{"compound": "ZrPdSi", "space_group": "Pnma", "method": "r2SCAN", "compression modulus [GPa]": 172}
{"compound": "Ni24Ge7S6", "space_group": "P1", "method": "r2SCAN+rVV10", "volumetric mass density [g/cm^3]": 7.22, "E_compound − E_competing phases [meV/atom]": 40, "cohesion energy [eV per atom]": 4.76, "DOS(EF) [per eV per atom]": 0.43}
{"compound": "BeAl₂SbAsTe", "space_group": "P3m1, #156", "method": "r2SCAN+rVV10", "volumetric mass density [g/cm^3]": 4.32, "E_compound − E_competing phases [meV/atom]": 56, "cohesion energy [eV per atom]": 3.67}
{"compound": "MoIn₂₆P₂₆Cl", "space_group": "R3m, #160", "method": "r2SCAN+rVV10", "volumetric mass density [g/cm^3]": 4.71, "E_compound − E_competing phases [meV/atom]": 93, "cohesion energy [eV per atom]": 3.42, "DOS(EF) [per eV per atom]": 0.06}
{"compound": "Sc₁₇InTe₉S₁₈", "space_group": "Imm2, #44", "method": "HSEsol", "magnetic moment per atom [μB/atom]": 0.00}
{"compound": "germanium ditelluride", "space_group": "P2₁/c, #14", "method": "r2SCAN+D4", "mean atomic volume [Å3/atom]": 34.8}
{"compound": "CaMgInSiAs", "space_group": "P3m1, #156", "method": "DD-RSH-CAM with spin-orbit coupling", "computed band gap [eV]": 0.78}
{"compound": "Cs3RbTlAl3S8", "space_group": "C2", "method": "r2SCAN, without spin-orbit coupling, over all directions", "me* [m₀]": 1.41}
{"compound": "Gd₃O(CO₃)₃(OH)", "space_group": "R3, #146", "method": "HSE06", "mean atomic volume [Å3/atom]": 11.4}
{"compound": "PrNiAs2", "space_group": "P4/nmm", "method": "PBEsol", "remark": "4f moments left out", "magnetic moment per atom [μB/atom]": 0.00}
{"compound": "Cr₅B₆", "space_group": "Cmmm, #65", "system": "(1 3 1) face", "method": "r2SCAN", "surface energy σ [J/m2]": 2.52}
{"compound": "LaAgSb2", "space_group": "P4/nmm", "system": "(102) surface", "method": "r2SCAN+rVV10", "E_vac − EF [eV]": 3.87}
{"compound": "ZrN", "space_group": "P63/mmc", "observed": "ZrN (Fm-3m): volume = 11.99 Å³/atom (diffraction)", "method": "r2SCAN+rVV10", "mean atomic volume [Å3/atom]": 12.0}
{"compound": "AgSO3", "space_group": "P321", "system": "(22-41) surface", "method": "r2SCAN+rVV10", "surface energy σ [J/m2]": 0.41}
{"compound": "LiSr₂Co₈Al₆Si₂", "space_group": "P4/mmm, #123", "method": "r2SCAN", "compression modulus [GPa]": 54}
{"compound": "trimanganese silicide", "space_group": "I4̄, #82", "method": "r2SCAN", "magnetic moment per atom [μB/atom]": 0.00}
{"compound": "KRh₂Sb₂", "space_group": "Pnma, #62", "method": "r2SCAN+rVV10", "compression modulus [GPa]": 82}
{"compound": "ScNi₄In", "space_group": "F4̄3m, #216", "system": "(3 3 1) face, NSP calculation", "method": "r2SCAN", "surface energy σ [J/m2]": 1.98}
{"compound": "ordered Hf₀.₅Ti₂.₅Bi", "space_group": "P4/mmm, #123", "method": "r2SCAN", "compression modulus [GPa]": 107}
{"compound": "CF-type calcium monoaluminate", "observed": "CaAl2O4 (P21/c): volume = 12.76 Å³/atom (diffraction)", "method": "r2SCAN", "mean atomic volume [Å3/atom]": 9.4}
{"compound": "Cu₂GaS₃", "space_group": "Cc, #9", "method": "r2SCAN", "compression modulus [GPa]": 86}
{"compound": "Sc2Hf2ZrSi3", "space_group": "Cmcm", "system": "(201) surface", "method": "r2SCAN", "E_vac − EF [eV]": 3.33}
{"compound": "CsCuTeS₃", "space_group": "P2₁3, #198", "method": "r2SCAN+rVV10", "shear modulus [GPa]": 4, "Young modulus [GPa]": 10}
{"compound": "Al₃₂AsP₃₁", "space_group": "Pm, #6", "system": "neutral aluminum vacancy", "method": "r2SCAN", "net magnetic moment of the vacancy supercell relative to the pristine supercell [μB]": 1}